Crystal; Space group; Theory; Result; measured
CGe8Si3; P3m1; r2SCAN; lowest optical phonon at the zone centre (negative if imaginary) 44.69 cm⁻¹; -
BaMnPF; P4/nmm; HISS; volume 21.8 Å³ per atom; volume = 20.75 Å³/atom (293 K, diffraction)